Calculations on Ge<sub>3</sub>TaSb<sub>23</sub>Se<sub>43</sub> (space group #146) with r2SCAN+rVV10 yield an average volume per atom of 40.7 Å3/atom.

Calculations on AlPO<sub>4</sub> (space group #4) with r2SCAN meta-GGA yield an average volume per atom of 13.7 Å3/atom. In experiments on AlPO4 (P3121), the volume is 12.86 Å³/atom (diffraction).

With r2SCAN+rVV10, we obtain for Cu<sub>2</sub>PbSe<sub>2</sub> (space group #62) an E<sub>f</sub> of -0.29 eV atom⁻¹.

With r2SCAN meta-GGA, we obtain for HfO<sub>2</sub> (space group #205) an average volume per atom of 11.4 Å3/atom. As measured, HfO2 (P21/c) has a volume of 11.53 Å³/atom (diffraction).

With r2SCAN+U, we obtain for MnBeF<sub>6</sub> (space group #44) a calculated minimum vertical gap between the valence and conduction bands of 3.30 eV.

Calculations on Pd<sub>2</sub>Mg<sub>2</sub>H(010) (space group #64) with r2SCAN meta-GGA yield a specific surface energy of 1.00 J/m^2.

Calculations on hexagonal MgCsCl<sub>3</sub> (space group #194) with HSE06 hybrid DFT yield a calculated band-gap energy of 6.66 eV. Experimentally, it has a band gap of 8.5 eV.

With r2SCAN meta-GGA, we obtain for AlPtY<sub>2</sub> (space group #38) a density of 7.08 g/cm3, a cohesive energy per atom of 5.27 eV atom⁻¹ and a total DOS at the Fermi energy of 1.05 per eV per atom.

With r2SCAN+U, we obtain for CrF<sub>3</sub> (space group #167) a bulk elastic modulus of 28 GPa.

Calculations on IrFe<sub>2</sub>Mn (space group #38) with r2SCAN meta-GGA yield an average volume per atom of 13.3 Å3/atom.

Calculations on InTe<sub>2</sub> (space group #51) with r2SCAN+rVV10 yield an average volume per atom of 35.8 Å3/atom.

With r2SCAN meta-GGA, we obtain for Mo<sub>3</sub>GaO<sub>6</sub> (space group #1) an E<sub>f</sub> of -1.88 eV atom⁻¹.